Calculated properties

* SrY2O4 (Cmcm): DFT-PBEsol ε_s 19.5 [measured: SrY2O4 (Pnma): static permittivity 15.4 (polycrystal, microwave measurement at 11 GHz)]
* RbKLi₂Te₂ (P4mm): DFT-PBEsol ε_s 8.6
* NaPbIrH₆ (P3m1): DFT-r2SCAN ε_s 25.7
* Sr₂GeO₄ (Fddd): DFT-r2SCAN ε_s 8.4
* ScGaN₂ (P2/m): DFT-r2SCAN ε_s 119.9
* Sc3In3Al2N8 (P2/m), -2% uniaxial strain along [010]: DFT-r2SCAN ε_s 69.1
* Cs₂CaCd₂Te₄ (C2/m): DFT-r2SCAN ε_s 10.6
* LaCuSnS₃ (P2₁/m): DFT-r2SCAN (remark: doubtful: it relaxed to a cell whose proportions differ from the given one's by over 8%) ε_s 17.5
* Cs₃NbSe₃Te (R3m): DFT-PBEsol ε_s 8.8
* Na₂HOCl (P2₁/m): DFT-r2SCAN ε_s 6.2
* Ca4N2Se (Cmcm): DFT-PBEsol (remark: doubtful) ε_s 24.7
* FrRb₂Ag₃As₂ (R3̄m), with the lattice vectors of FrRb₂Ag₃P₂: DFT-PBEsol (remark: doubtful) ε_s 12.2
* LaYO2H2 (P-4m2), 1 + 1 superlattice: DFT-r2SCAN ε_s 16.7
* AgAlSiSe4 (I-4), +2% uniaxial strain along [001]: DFT-PBEsol ε_s 9.8
* Al₃As₂Sb (P3m1): DFT-PBEsol (remark: doubtful) ε_s 12.5
* CaSnSeO₆ (P312): DFT-PBEsol ε_s 10.8
* BeZnTe₂ (R3m): DFT-PBEsol (remark: doubtful: it relaxed to a cell whose proportions differ from the given one's by over 8%) ε_s 10.0
* Ba₂CdB₂O₆ (C2/m), under uniaxial strain of +3% in the [010] direction, other dimensions fixed: DFT-PBEsol ε_s 14.8
* ZnV₂O₆ (Amm2): DFT-PBEsol ε_s 15.2 [measured: ZnV2O6 (C2/m): static permittivity 14.6 (polycrystal, microwave dielectric measurement)]
* BeCd3Te3Se (R3m): DFT-PBEsol (remark: doubtful) ε_s 11.4
* NaAl₂S₃I (Cm), -2.25% biaxial strain in (001), no Poisson relaxation: DFT-PBEsol ε_s 7.0
* CuGaSTe (I2₁2₁2₁), with the lattice vectors of CuAlSTe: DFT-r2SCAN (remark: doubtful) ε_s 12.2
* CsRbCaBr4 (I4mm), on the lattice of CsRbCaCl4: DFT-r2SCAN ε_s 7.0
* GaPS2Se2 (P1): DFT-PBEsol ε_s 10.1